At the r2SCAN+SOC level, SrZnSi₃ (I4mm, no. 107) shows a formation energy of -0.17 eV per atom. According to PBEsol+SOC, Fr₂MoCuI₆ (Fm3̄m, no. 225) (remark: not the ground state) has a magnetization M of 0.30 μ_B/atom. At the PBEsol level, Al2In2AsBi3 (Pmm2) shows a mean atomic volume of 32.2 Å³ per atom. According to SCAN+rVV10, α-cadmium sulfate (Pmn2₁, no. 31) (at 4 GPa) has a mean atomic volume of 11.4 Å³ per atom. Experimentally, CdSO4 (Pmn21) at ambient pressure has a volume of 12.12 Å³/atom (diffraction). At the HSE06 level, Rb₂K₂BeAsP (R3m, no. 160) (-2% uniaxial strain along [11-20]) shows a calculated band gap of 1.49 eV. According to HISS, Th3S3H3IBr2 (Cm) has a calculated E_g^dir of 4.859 eV. At the PET-MAD-S 1.6 (machine-learned potential) level, Sc2InYN4 (P4mm) (remark: without LO-TO splitting) shows an ω_max(Γ) of 608 cm^-1. At the r2SCAN+D3(BJ) level, Ga₄CO₄ (I4̄, no. 82) (+1% uniaxial strain along [110]) shows a direction-averaged optical dielectric constant of 4.092 and a polarization-averaged long-wavelength refractive index of 2.023.